Calculated properties

## LiCr3O8 (Pnnm), spins ferromagnetic
AM05 results
net magnetization: 0.25 μ_B/atom

## RuFe3Si4 (R3, rhombohedral), ε_biax = -0.5% in the (0001) plane
DFT-PBEsol results
strain energy per atom: 0.873 meV atom⁻¹
avg. in-plane stress (+ = tension): -2.393 GPa

## L10 PtPd (P4/mmm), -1.5% biaxial strain in the (001) plane, other dimensions held
DFT-PBEsol results
calculated energy band gap: 0.00 eV

## Cs2AgSbCl6 (P4/mmm)
PET-MAD-S 1.6 (machine-learned potential) results
volume per atom: 31.5 Å³/atom
experiment: Cs2AgSbCl6 (Fm-3m): volume 30.32 Å³/atom (213 K, diffraction)